{"compound": "Lu₂TiO₅ (lutetium titanium oxide)", "space_group": "No. 40", "method": "HSE", "calculated least direct gap [eV]": 5.07, "calculated band gap with spin-orbit coupling [eV]": 4.99, "density [g/cm³]": 7.10, "energy above competing phases [meV/atom]": 59}
{"compound": "chalcopyrite BeSiAs2", "space_group": "I-42d", "method": "HSEsol", "calculated least direct gap [eV]": 1.55, "calculated band gap with spin-orbit coupling [eV]": 1.44, "density [g/cm³]": 4.19, "energy above competing phases [meV/atom]": -118}
{"compound": "Sr₂MgTi₃O₉ (strontium magnesium titanium oxide)", "space_group": "No. 123", "method": "HSE", "calculated least direct gap [eV]": 3.80}
{"compound": "CaZrN₂ (calcium zirconium nitride)", "space_group": "No. 166", "method": "r²SCANh", "calculated least direct gap [eV]": 2.10, "calculated band gap with spin-orbit coupling [eV]": 1.39, "density [g/cm³]": 5.00, "energy above competing phases [meV/atom]": -171}
{"compound": "B₄C (tetraboron carbide)", "space_group": "No. 8", "measured": "B4C (R-3m): band gap 2.09 eV (optical measurements)", "method": "HSE", "calculated least direct gap [eV]": 4.13}
{"compound": "Li₃SbS₄ (lithium tetrathioantimonate)", "space_group": "No. 31", "method": "HSE06+D3", "calculated least direct gap [eV]": 3.48, "calculated band gap with spin-orbit coupling [eV]": 3.37, "density [g/cm³]": 2.76, "energy above competing phases [meV/atom]": -7}
{"compound": "LiMnSiO₄", "space_group": "No. 63", "method": "r²SCAN", "calculated least direct gap [eV]": 0.73}
{"compound": "BaY2S4", "space_group": "Pnma", "method": "r²SCAN", "calculated least direct gap [eV]": 2.16}
{"compound": "GaSnO(BO₃)", "space_group": "No. 62", "method": "HSE", "calculated least direct gap [eV]": 4.06, "calculated band gap with spin-orbit coupling [eV]": 3.95}
{"compound": "MgCd₄S₅ (magnesium cadmium sulfide)", "space_group": "No. 82", "method": "HSE", "calculated least direct gap [eV]": 2.55}
{"compound": "YIn(PO₄)₂", "space_group": "No. 119", "method": "HSE", "calculated least direct gap [eV]": 5.38}
{"compound": "alpha-NaVO3", "space_group": "C2/c", "measured": "band gap 3.1 eV (powder, 295 K, diffuse reflectance), density 2.91 g/cm³ (α, monoclinic, single crystal, directly measured)", "method": "HSE", "calculated least direct gap [eV]": 5.06, "density [g/cm³]": 2.83, "energy above competing phases [meV/atom]": -77}
{"compound": "Ga₂SiS", "space_group": "No. 115", "method": "HSE", "calculated least direct gap [eV]": 1.07, "calculated band gap with spin-orbit coupling [eV]": 1.00, "density [g/cm³]": 3.79, "energy above competing phases [meV/atom]": 85}
{"compound": "double perovskite Ba₂CaTeO₆", "method": "HSE", "calculated least direct gap [eV]": 5.28, "calculated band gap with spin-orbit coupling [eV]": 5.28}
{"compound": "RbGe₃As₃", "space_group": "No. 62", "method": "HSE", "calculated least direct gap [eV]": 1.34, "calculated band gap with spin-orbit coupling [eV]": 1.22}
{"compound": "Cs(NO₃)₂", "space_group": "No. 15", "method": "HSE", "calculated least direct gap [eV]": 0.24}
{"compound": "Mg4VO5", "space_group": "I4/m", "method": "HSE", "calculated least direct gap [eV]": 3.33}
{"compound": "In₆MoO₁₂ (indium molybdenum oxide)", "space_group": "No. 148", "method": "HSE", "calculated least direct gap [eV]": 3.72}
{"compound": "Rb₂Se₂ (rubidium selenide)", "space_group": "No. 189", "method": "HSE", "calculated least direct gap [eV]": 2.19}
{"compound": "SbAsSe3", "space_group": "Pnma", "method": "HSE", "calculated least direct gap [eV]": 0.99, "calculated band gap with spin-orbit coupling [eV]": 0.89}
{"compound": "Sr₃Bi₂Se₆ (strontium bismuth selenide)", "space_group": "No. 166", "method": "HSE", "calculated least direct gap [eV]": 1.39, "calculated band gap with spin-orbit coupling [eV]": 0.79}
{"compound": "NiSeO4", "space_group": "Cmcm", "method": "HSE", "calculated least direct gap [eV]": 4.77, "calculated band gap with spin-orbit coupling [eV]": 4.35}
{"compound": "Mg₂ScTaO₆ (magnesium scandium tantalum oxide)", "space_group": "No. 146", "method": "HSE", "calculated least direct gap [eV]": 6.25}
{"compound": "BaGa₂Se₄ (barium gallium selenide)", "space_group": "No. 70", "method": "HSE", "calculated least direct gap [eV]": 2.97, "calculated band gap with spin-orbit coupling [eV]": 2.85}